DFT results

compound  space group  system  method  remark  V/N [Å³/atom]  expt.
GaAl2  Cmcm  -  r²SCAN  -  16.2  -
Sr2HfZrO6  Fm-3m  -  revPBE  -  14.6  -
SiNb2N3  P-3m1  -1.2% biaxial strain in the (0001) plane  SevenNet-l3i5 (machine-learned potential)  -  9.6  -
Ti3NiPd2Ge3  Amm2  -  GGA-PBE  -  15.3  -
Hf3W3Zr2C4  P3m1  -  PET-MAD-S 1.6 (machine-learned potential)  -  14.8  -
Sn2SSe3  P3m1  -  optB88-vdW  -  25.7  -
Cd2InGa3O8  R-3m  -1.2% biaxial strain in the (0001) plane  MACE-MPA-0 (machine-learned potential)  -  12.3  -
CsCu2Br3  Cmcm  -3.6% biaxial strain in the (001) plane  r²SCAN  doubtful: it relaxed to a cell whose proportions differ from the given one's by over 8%  29.5  unstrained CsCu2Br3 (Cmcm): volume 29.52 Å³/atom (diffraction)
In4Al2N3Sb3  Cm  -  PET-OMat-S (machine-learned potential)  -  23.2  -
ZnTe  F-43m  at 2 GPa  GGA-PBE  -  28.3  ZnTe (F-43m) at ambient pressure: volume 28.08 Å³/atom (diffraction)
AgCuIn4  I422  +3% uniaxial strain along [001]  r²SCAN  -  21.1  -
FeCoNi2  Pmmm  -  SevenNet-0 (machine-learned potential)  -  11.0  -
Ga3AlP3As  Cm  -1.5% biaxial strain in the (010) plane  GFN1-xTB (tight binding)  -  22.0  -
TiTaNbCo9  P4mm  -1.6% biaxial strain in the (100) plane  GGA-PBE  -  11.6  -
1T'-TaTe2  C2/m  -1% uniaxial strain along [100]  PBE+D3(BJ)  -  25.1  unstrained TaTe2 (C2/m): volume 26.32 Å³/atom (diffraction)
WHfS2Te2  P-6m2  -3% biaxial strain in the (0001) plane  rev-vdW-DF2  -  22.5  -
SnGeSi2O8  Pmmm  -  GGA-PBE  -  9.7  -
Nb5Mn5Si6  P31m  -  GGA-PBE  -  14.4  -
PbSiCl6  C2  -1.2% uniaxial strain along [100]  PBE+D3(BJ)  -  27.9  -
CSi3  P3m1  -  r²SCAN  -  14.8  -
LiInO2  R-3m  -  GGA-PBEsol  -  10.9  -
Zr3N2  R3m  -  GGA-PBE  -  14.6  -
alpha-PbO2-type stannic oxide  Pbcn  -2% biaxial strain in the (010) plane  rigid-ion Morse (force field)  -  11.6  unstrained SnO2 (P42/mnm): volume 11.91 Å³/atom (diffraction)
HFeO2  Cm  -  GGA-PBEsol  -  9.0  HFeO2 (Cmc21): volume 9.31 Å³/atom (diffraction)